| compound | space group | system | lab value | method | result |
|---|---|---|---|---|---|
| CoVO4 | P-1 | - | - | r2SCAN+U | formation energy -1.78 eV per atom |
| AcBiAl2O6 (actinium bismuth aluminum oxide) | Imm2, #44 | - | - | HSE | volume 11.3 Å³ per atom |
| KFe6Co6Ge6 (potassium iron cobalt germanide) | P-6, #174 | - | - | r²SCAN | magnetic moment 1.37 μB per atom |
| SrTaF7 (strontium tantalum fluoride) | P21/m, #11 | - | - | r²SCAN | shear modulus 31 GPa; Young's modulus 80 GPa |
| CsCuS4 (cesium copper sulfide) | P212121, #19 | - | volume 25.62 Å³/atom (diffraction) | HSEsol | volume 25.9 Å³ per atom |
| Hg2GeTe4 | I-4, #82 | - | - | r2SCAN+rVV10 | formation energy -0.13 eV per atom |
| Cs3ErAs2 (cesium erbium arsenide) | Pccm, #49 | - | - | r²SCAN | density 4.56 g/cm³; energy above competing phases -7 meV/atom |
| CsRb2Sc2AlF12 | P-1, #2 | - | - | NEVPT2 | energy of Cr³⁺'s ⁴T2 band 1.72 eV; energy of Cr³⁺'s ⁴T1(F) band 2.84 eV |
| ordered Hf0.2Ti0.8N | I4/mmm, #139 | slab: large | - | RPBE | adsorption energy of H by RPBE -0.11 eV |
| PbLu2S4 (lead lutetium sulfide) | Pnma, #62 | - | PbLu2S4 (phase not stated): density 6.964 g/cm³ (orthorhombic, X-ray density) | r2SCAN+rVV10 | density 7.01 g/cm³; energy above competing phases -19 meV/atom; cohesive energy 5.37 eV/atom |
| intermetallic NbAl | Cmmm, #65 | - | - | r²SCAN | density 5.97 g/cm³; energy above competing phases 49 meV/atom; cohesive energy 5.36 eV/atom; states at Fermi level 0.41 per eV per atom |
| NiTiN2 (nickel titanium nitride) | I-42d, #122 | - | - | r²SCAN | formation energy -0.76 eV per atom |
| intermetallic LiMgRhSn | F-43m, #216 | - | - | HSE | theoretical band gap 0.00 eV |
| Sc2Zr9MoN12 (scandium zirconium molybdenum nitride) | C2/m, #12 | - | - | GGA-PBEsol | magnetic moment 0.00 μB per atom |
| UReB4 (uranium rhenium boride) | P-6m2, #187 | - | - | r²SCAN | shear modulus 153 GPa; Young's modulus 376 GPa |
| TlCuSc2S4 (thallium copper scandium sulfide) | P2/m, #10 | (001) surface | - | r2SCAN+rVV10 | surface energy 0.31 J/m² |
| CoSbSe | P213, #198 | - | - | r2SCAN+rVV10 | formation energy -0.31 eV per atom |
| Sr2NiNbO6 (strontium nickel niobium oxide) | I4/m, #87 | - | - | r2SCAN+U | theoretical band gap 0.00 eV |
| Ir3Ge2 (iridium germanide) | Cmcm, #63 | (130) surface | - | r²SCAN | adsorption energy of H2O by r2SCAN -0.73 eV; adsorption energy of NH3 by r2SCAN -1.33 eV; adsorption energy of H2O less that of NH3 by r2SCAN 0.60 eV |
| intermetallic La4MgNi | F-43m, #216 | - | - | r²SCAN | volume 30.4 Å³ per atom |
| MoO3 | Cc | (021) surface | - | r²SCAN | surface energy 0.42 J/m² |
| Rb2SbH | I4mm, #107 | - | - | HSE | theoretical band gap 1.76 eV |
| intermetallic LiRu16Zn2Al | C2/m, #12 | - | - | r²SCAN | magnetic moment 0.00 μB per atom |
| Sc2SnO2 (scandium tin oxide) | I4/mmm, #139 | - | - | r2SCAN+rVV10 | formation energy -2.73 eV per atom |